{"formula": "Cs5AgO2Te", "sg": "P4/mmm", "xc": "r2SCAN meta-GGA", "lattice constant a [Å]": 5.983, "lattice constant c [Å]": 9.923, "mass density [g/cc]": 4.357, "mean nearest-neighbour distance [Å]": 2.778, "mean interatomic distance between silver and its 2 nearest neighbouring atoms [Å]": 2.013}
{"formula": "Mg2Cd4Hg2AsTe7", "sg": "P1", "case": "far pair", "xc": "r2SCAN meta-GGA", "lattice constant a [Å]": 9.126, "length of lattice vector b [Å]": 9.133, "lattice constant c [Å]": 14.49, "closest separation of the As atom pair [Å]": 7.929}
{"formula": "cubic monocalcium silicate perovskite", "sg": "Pm-3m", "xc": "HSE06 hybrid DFT", "lattice constant a [Å]": 3.567}
{"formula": "PdNb2Si2", "sg": "P4/mbm", "case": "Ti at the Nb position, 1-in-12 replacement", "xc": "r2SCAN meta-GGA", "lattice constant a [Å]": 6.402, "lattice constant c [Å]": 3.684, "doped-site bond distance d_avg, averaged over the 6 nearest neighbours [Å]": 2.635, "change in average atomic volume [%]": -0.251}
{"formula": "Mn5Co6Si", "sg": "Immm", "xc": "r2SCAN meta-GGA", "lattice constant a [Å]": 3.989, "length of lattice vector b [Å]": 5.658, "lattice constant c [Å]": 11.98}
{"formula": "monoclinic hafnium(IV) oxide", "case": "Ce at the Hf position, 1-in-8 replacement", "xc": "HSE06 hybrid DFT", "lattice constant a [Å]": 5.187, "length of lattice vector b [Å]": 5.206, "lattice constant c [Å]": 5.356, "doped-site bond distance d_avg, averaged over the 7 nearest neighbours [Å]": 2.258, "change in average atomic volume [%]": 2.934}
{"formula": "Ta2TiC2", "sg": "C2/c", "case": "O at the C position, 1-in-12 replacement", "xc": "r2SCAN meta-GGA", "lattice constant a [Å]": 5.371, "length of lattice vector b [Å]": 9.282, "lattice constant c [Å]": 5.380, "doped-site bond distance d_avg, averaged over the 6 nearest neighbours [Å]": 2.213, "change in average atomic volume [%]": -0.642}
{"formula": "TeSO4", "sg": "Cc", "case": "Cl substituting for O (site 2 of 4), 1 in 16", "xc": "HSE06 hybrid DFT", "lattice constant a [Å]": 8.381, "length of lattice vector b [Å]": 12.62, "lattice constant c [Å]": 4.623, "mean distance between the dopant and the closest atom [Å]": 2.341, "change in average atomic volume [%]": 9.675}
{"formula": "InAg2Mg8", "sg": "Imm2", "xc": "r2SCAN meta-GGA", "lattice constant a [Å]": 4.731, "length of lattice vector b [Å]": 14.10, "lattice constant c [Å]": 6.954}
{"formula": "AgNO3", "sg": "P21212", "xc": "HSE06 hybrid DFT", "lattice constant a [Å]": 4.025, "length of lattice vector b [Å]": 6.683, "lattice constant c [Å]": 5.220, "mass density [g/cc]": 4.018, "mean nearest-neighbour distance [Å]": 1.487, "mean interatomic distance between silver and its 6 nearest neighbouring atoms [Å]": 2.520, "measured": "AgNO3 (orthorhombic, Pbca): density 4352 kg/m³ (293 K)"}
{"formula": "Sn7CdO8", "sg": "P4mm", "xc": "r2SCAN+D3(BJ)", "lattice constant a [Å]": 3.804, "lattice constant c [Å]": 18.86}
{"formula": "Hf3Sc5N8", "sg": "R-3m", "case": "F at the N position (next to 2 Hf and 4 Sc), 1-in-16 replacement", "xc": "r2SCAN meta-GGA", "lattice constant a [Å]": 6.383, "lattice constant c [Å]": 15.63, "doped-site bond distance d_avg, averaged over the 6 nearest neighbours [Å]": 2.369, "change in average atomic volume [%]": 0.627}
{"formula": "Fe5Hf", "sg": "F-43m", "case": "Ti at the Hf position, 1-in-4 replacement", "xc": "DFT (PBEsol)", "lattice constant a [Å]": 6.663, "doped-site bond distance d_avg, averaged over the 16 nearest neighbours [Å]": 2.769, "change in average atomic volume [%]": -1.433}
{"formula": "CrNbN", "sg": "P4/nmm", "xc": "r2SCAN meta-GGA", "lattice constant a [Å]": 3.010, "lattice constant c [Å]": 7.352, "measured": "a = 3.029, c = 7.36 Å (powder X-ray diffraction)"}
{"formula": "Ir3Co11", "sg": "P-6m2", "case": "Au substituting for Co (site 5 of 6), 2.27% Au", "xc": "DFT (PBEsol)", "lattice constant a [Å]": 2.576, "lattice constant c [Å]": 28.16, "doped-site bond distance d_avg, averaged over the 12 nearest neighbours [Å]": 2.561, "change in average atomic volume [%]": 1.032}
{"formula": "hexagonal WSi2", "sg": "P6222", "case": "Er substituting for W, 1 in 9", "xc": "DFT (PBEsol)", "lattice constant a [Å]": 4.661, "lattice constant c [Å]": 6.549, "doped-site bond distance d_avg, averaged over the 10 nearest neighbours [Å]": 2.675, "change in average atomic volume [%]": 2.690}
{"formula": "PtRh7", "sg": "Fm-3m", "case": "Ag at the Pt position, 1-in-4 replacement", "xc": "r2SCAN meta-GGA", "lattice constant a [Å]": 7.644, "doped-site bond distance d_avg, averaged over the 12 nearest neighbours [Å]": 2.731, "change in average atomic volume [%]": 0.346}
{"formula": "CmCl3", "sg": "P6_3/m", "xc": "DFT (PBEsol)", "lattice constant a [Å]": 7.340, "lattice constant c [Å]": 4.121, "mass density [g/cc]": 6.103, "mean nearest-neighbour distance [Å]": 2.826, "minimum interatomic distance [Å]": 2.826}
{"formula": "Sb2AsS2", "sg": "C2/m", "case": "Ga at the As position, 1-in-6 replacement", "xc": "r2SCAN+rVV10", "lattice constant a [Å]": 10.95, "length of lattice vector b [Å]": 3.981, "lattice constant c [Å]": 12.47, "doped-site bond distance d_avg, averaged over the 3 nearest neighbours [Å]": 2.560, "change in average atomic volume [%]": 0.885}
{"formula": "Sc4C2Bi", "sg": "R-3m", "case": "W at the Sc position (site 2 of 2), 25% W doping", "xc": "r2SCAN meta-GGA", "lattice constant a [Å]": 3.360, "lattice constant c [Å]": 37.36, "doped-site bond distance d_avg, averaged over the 3 nearest neighbours [Å]": 2.134, "change in average atomic volume [%]": -6.353}
{"formula": "Al2Ga2P3As", "sg": "P3m1", "xc": "r2SCAN meta-GGA", "lattice constant a [Å]": 3.890, "lattice constant c [Å]": 12.81}
{"formula": "Cr3W", "sg": "Fm-3m", "xc": "DFT (PBEsol)", "lattice constant a [Å]": 5.827, "mass density [g/cc]": 11.41, "mean nearest-neighbour distance [Å]": 2.523, "minimum interatomic distance [Å]": 2.523}
{"formula": "ordered Cd0.125Zn0.875Te", "sg": "P3m1", "case": "Al at the Zn position (site 5 of 7), 1-in-21 replacement", "xc": "r2SCAN meta-GGA", "lattice constant a [Å]": 4.370, "lattice constant c [Å]": 28.64, "doped-site bond distance d_avg, averaged over the 4 nearest neighbours [Å]": 2.674, "change in average atomic volume [%]": 0.759}
{"formula": "CuKS", "sg": "Pnma", "case": "I at the S position, 1-in-8 replacement", "xc": "HSE06 hybrid DFT", "lattice constant a [Å]": 10.62, "length of lattice vector b [Å]": 5.407, "lattice constant c [Å]": 6.591, "doped-site bond distance d_avg, averaged over the 2 nearest neighbours [Å]": 2.727, "change in average atomic volume [%]": 4.038}
{"formula": "ordered AlP0.5As0.5", "sg": "C222", "xc": "r2SCAN meta-GGA", "lattice constant a [Å]": 5.577, "length of lattice vector b [Å]": 16.72, "lattice constant c [Å]": 5.576}
{"formula": "YPd5Ga", "sg": "P4/mmm", "xc": "r2SCAN meta-GGA", "lattice constant a [Å]": 4.077, "lattice constant c [Å]": 7.094}
{"formula": "AlPd2Nb", "sg": "P4/mmm", "case": "Hg at the Al position, 1-in-8 replacement", "xc": "r2SCAN meta-GGA", "lattice constant a [Å]": 2.881, "lattice constant c [Å]": 7.391, "doped-site bond distance d_avg, averaged over the 12 nearest neighbours [Å]": 2.770, "change in average atomic volume [%]": 1.607}
{"formula": "WNbHf2C4", "sg": "C2/m", "xc": "r2SCAN meta-GGA", "lattice constant a [Å]": 10.64, "length of lattice vector b [Å]": 3.186, "lattice constant c [Å]": 5.517, "mass density [g/cc]": 12.28, "mean nearest-neighbour distance [Å]": 2.235, "angle between the a and c axes of the conventional cell [deg]": 99.92}
{"formula": "Pd9Au2Zn", "sg": "P4/mmm", "case": "Pt substituting for Pd (site 2 of 4), 1 in 36", "xc": "r2SCAN meta-GGA", "lattice constant a [Å]": 3.948, "lattice constant c [Å]": 11.70, "doped-site bond distance d_avg, averaged over the 12 nearest neighbours [Å]": 2.801, "change in average atomic volume [%]": 0.045}
{"formula": "Co2FeB", "sg": "Pnma", "xc": "DFT (PBEsol)", "lattice constant a [Å]": 5.178, "length of lattice vector b [Å]": 6.511, "lattice constant c [Å]": 4.351, "mass density [g/cc]": 8.356, "mean nearest-neighbour distance [Å]": 2.031, "minimum interatomic distance [Å]": 2.016}
{"formula": "gallium monoarsenide", "sg": "P4_2/mnm", "xc": "HSE06 hybrid DFT", "lattice constant a [Å]": 6.944, "lattice constant c [Å]": 4.020, "mass density [g/cc]": 4.957, "mean nearest-neighbour distance [Å]": 2.446, "minimum interatomic distance [Å]": 2.446, "measured": "GaAs (cubic, F-43m): density 5.31 g/cm³ (298 K)"}
{"formula": "Hf3S2Te4", "sg": "P3m1", "case": "As substituting for Te (site 1 of 4), 1 in 16", "xc": "r2SCAN+D3(BJ)", "lattice constant a [Å]": 3.835, "lattice constant c [Å]": 19.55, "doped-site bond distance d_avg, averaged over the 3 nearest neighbours [Å]": 2.610, "change in average atomic volume [%]": -0.841}